Q: What does r2SCAN+rVV10 give for RuCoAl [Cmcm, no. 63] (+1.6% biaxial strain in (001), no Poisson relaxation)?
A: The magnetic moment is 0.92 μB/atom.

Task: estimate the LDA result for CuPbF6 [R-3, no. 148].
Answer: magnetic moment 0.12 μB/atom

Q: What does r2SCAN give for Mg2Mn2S3Te [Pm]?
A: The magnetic moment is 0.00 μB/atom.

Q: What does PBEsol+SOC give for CeCo2P2 [I4/mmm, no. 139]?
A: The magnetic moment is 0.24 μB/atom.

Q: What does r2SCAN give for CaCo2O6 [P-31m, no. 162] (uniaxially strained by +1.5% along [11-20])?
A: The magnetic moment is 0.44 μB/atom.

Q: What does LDA give for V2HfWS8 [Pmm2, no. 25] (in the V2TiWS8 lattice)?
A: The magnetic moment is 0.06 μB/atom.

Task: estimate the HSE06 result for KLa2FeO6 [R-3, no. 148].
Answer: magnetic moment 0.30 μB/atom

Q: What does TASK give for FePd2Pt [P4/mmm]?
A: The magnetic moment is 1.16 μB/atom.

Task: estimate the LDA result for VMnGa2 [F-43m] (on the lattice of VMnAl2).
Answer: magnetic moment 0.00 μB/atom

Q: What does M06-SX give for BaMnSn [P4/nmm, no. 129]?
A: The magnetic moment is 0.00 μB/atom.

Q: What does MS-B86bl give for HfCo2Au [P4/mmm]?
A: The magnetic moment is 0.23 μB/atom.

Q: What does PBEsol give for BaMn2Sb2 [I4/mmm, no. 139] (remark: not the ground state)?
A: The magnetic moment is 1.42 μB/atom.

Q: What does PBEsol+SOC give for WCrSi2C4 [P3m1, no. 156]?
A: The magnetic moment is 0.21 μB/atom.

Task: estimate the LDA result for Ni2InF8 [C2/m] (remark: not the ground state).
Answer: magnetic moment 0.24 μB/atom

Task: estimate the LDA result for TiN [P-6m2, no. 187].
Answer: magnetic moment 0.09 μB/atom

Q: What does HSE06 give for CaFe2As2 [P-3m1, no. 164] (remark: not the ground state)?
A: The magnetic moment is 1.54 μB/atom.

Task: estimate the rSCAN result for L12 MnNi3 [Pm-3m, no. 221] (+1.6% biaxial strain in (001), no Poisson relaxation).
Answer: magnetic moment 1.39 μB/atom
In experiments on unstrained MnNi3 (Cu3Au(L1_2) type, ordered, Pm-3m), the saturation moment per atom is 1.1 μB (extrapolated to 0 K, highest reported value).

Q: What does optB88-vdW+U give for MgMnC2O6 [R-3, no. 148] (-1.5% (10-10) biaxial strain)?
A: The magnetic moment is 0.50 μB/atom.

Q: What does r2SCAN+rVV10 give for YCo2Sn [I4/mmm, no. 139] (in the YRh2Sn lattice)?
A: The magnetic moment is 0.63 μB/atom.

Task: estimate the HSE06 result for Lu2CrAuC [P4/mmm, no. 123] (at 4 GPa).
Answer: magnetic moment 0.53 μB/atom

Q: What does AM05 give for FeIr7 [Fm-3m, no. 225] (at 10 GPa) (remark: not the ground state)?
A: The magnetic moment is 0.37 μB/atom.

Q: What does LDA+U give for Ba2V2Se2OF2 [I4/mmm, no. 139] (remark: not the ground state)?
A: The magnetic moment is 0.67 μB/atom.

Task: estimate the LAK result for L10 CoPt [P4/mmm] (+2.4% uniaxial strain along [110], other dimensions held).
Answer: magnetic moment 1.25 μB/atom
As measured, unstrained CoPt (P4/mmm) has a net moment of 1.2 μB/atom.

Q: What does PBEsol give for CoPt2Cu [P4/mmm, no. 123]?
A: The magnetic moment is 0.64 μB/atom.

Q: What does r2SCAN give for NbCr2Si [Ama2, no. 40] (in the Ta2NbSi lattice)?
A: The magnetic moment is 1.31 μB/atom.

Q: What does HISS give for quaternary Heusler MnCoNiSn [F-43m, no. 216]?
A: The magnetic moment is 1.53 μB/atom.
In the lab, it shows a saturation moment per atom of 1.2 μB (5 K, magnetisation isotherm to 50 kOe).

Q: What does rev-vdW-DF2 give for PdNiAgSn [I-4m2, no. 119] (in the PdNiCuSn lattice)?
A: The magnetic moment is 0.00 μB/atom.

Task: estimate the r2SCAN result for CrMn2Ga [Fm-3m, no. 225] (remark: doubtful: the run may have ended in a false, metastable or unconverged electronic or spin state).
Answer: magnetic moment 2.87 μB/atom

Q: What does LDA+U give for TlCoCl3 [P63/mmc, no. 194] (-0.8% (10-10) biaxial strain)?
A: The magnetic moment is 0.60 μB/atom.

Task: estimate the r2SCAN+rVV10 result for Ba2CoSn [R3m].
Answer: magnetic moment 0.25 μB/atom

Task: estimate the PBEsol result for MnHfBr6 [R-3].
Answer: magnetic moment 0.62 μB/atom

Q: What does optB86b-vdW give for Mn5Ge [Cmmm, no. 65]?
A: The magnetic moment is 0.52 μB/atom.